Calculated properties

[PBEsol] AsCu2PSr2 in P-6m2: V/N = 20.9 A^3/atom
[PBEsol] Cs2MgI3Cl in Immm: V/N = 40.1 A^3/atom
[r2SCAN] YAlO3 in R-3: V/N = 11.3 A^3/atom [experiment: YAlO3 (P63/mmc): volume 12.34 Å³/atom (diffraction)]
[PBEsol] AgAlCu in P-3m1: V/N = 14.2 A^3/atom